Computed values

According to HSE06, AuAgCuZn in F-43m (remark: doubtful: it includes the strain energy of another functional's geometry) has a ΔHf of -0.11 eV per atom.

According to r²SCAN, Ba3Ti2S6 in I4/mmm (+0.5% biaxial strain in the (001) plane) (remark: doubtful) has a volume of 26.0 Å3/atom.

At the v2-sregTM level, Mg2PbO4 in Fd-3m shows a hole conductivity effective mass (directional harmonic mean) of 0.500 m_0.

According to PET-OMat-S (machine-learned potential), TaIrNi in P63/mmc has an elastic modulus C44 of 67.94 GPa, an isotropic Poisson ratio (VRH) of 0.357, a polycrystalline longitudinal sound velocity of 4.726 km s⁻¹, a polycrystalline transverse sound velocity of 2.229 km s⁻¹ and a Debye temperature ΘD from the average sound velocity of 307.8 K.

According to Stillinger-Weber (force field), Cd3ZnSe2Te2 in R3m (remark: without LO-TO splitting) has a highest optical phonon frequency at Γ of 270 1/cm.

At the EAM (force field) level, WAgNi4 in F-43m shows a volume of 12.9 Å3/atom.

At the GFN1-xTB (tight binding) level, Al3P2As in P-4m2 shows a bulk elastic modulus of 69 GPa.

At the AM05 level, diiron boride in C2/m shows a DOS within ~0.2 eV of EF of 0.720 states/eV per atom, a spin polarization around the Fermi energy of -33.35 % and a largest local magnetic moment (spin contribution) of 1.983 Bohr magnetons. When Fe2B (tetragonal CuAl2-type, I4/mcm) is measured, the ordered moment is 1.9 μB (for Fe).

According to r²SCAN, CaCu2SiTe4 in I-42m has a conduction-band effective mass of 0.58 m_0.

At the PBEsol level, NiAl5 in I4/mcm shows a bulk elastic modulus of 102 GPa.

According to HSE06, SrGeSO6 in P312 has a calculated minimum direct band gap of 5.869 eV.

At the r²SCAN+rVV10 level, Tl2SCl6 in Immm (remark: doubtful: it includes the strain energy of another functional's geometry) shows a ΔHf of -0.76 eV per atom.

According to HSE06+BSE, Ba2HfO4 in I4/mmm has a refractive index at 589 nm including excitonic effects of 2.143.

At the PBEsol level, LaGaSe2 in P2_1 (remark: without LO-TO splitting) shows a highest optical phonon frequency at Γ of 222 1/cm.

At the PBEsol level, W2IrPt in Cmmm shows a volume of 14.9 Å3/atom.

According to LDA, Al8PAs6Sb in R3m (remark: doubtful: it includes the strain energy of another functional's geometry) has a ΔHf of -0.42 eV per atom.

At the PBEsol level, In2AlSbAs2 in Cm shows a lowest zone-center optical phonon frequency (negative if imaginary) of 45.03 1/cm.

According to PBEsol, YScSe2O6F2 in Pm (remark: without LO-TO splitting) has a highest optical phonon frequency at Γ of 852 1/cm.

At the r²SCAN level, wurtzite beryllia in P6_3mc (+2% uniaxial strain along [1-100]) (remark: without LO-TO splitting) shows a highest optical phonon frequency at Γ of 888 1/cm. Experiment gives unstrained BeO (bromellite, P63mc) a highest zone-centre phonon of 1097 cm⁻¹ (Raman).

At the HSE06 level, antiperovskite Sr3SnO in Pm-3m shows a calculated bandgap of 0.18 eV.

According to PBEsol, GaIn2B2N5 in Cm has a conduction-band effective mass of 0.22 m_0.

According to r²SCAN+D3(BJ), bismuth sulfide chloride in P3m1 (remark: without LO-TO splitting) has a highest optical phonon frequency at Γ of 268 1/cm.

According to r²SCAN, CuPtNiAl3 in P4mm has a theoretical density of 8.461 g cm⁻³, a mean nearest-neighbor separation of 2.546 angstrom, a unit-cell parameter a of 2.993 angstrom, a unit-cell edge length c of 8.726 angstrom and an average distance from the Cu site to its 8 nearest neighbors of 2.571 angstrom.

At the vdW-DF-C09 level, Fe5Ir in C2/m (remark: doubtful: it includes the strain energy of another functional's geometry) shows a ΔHf of 0.00 eV per atom.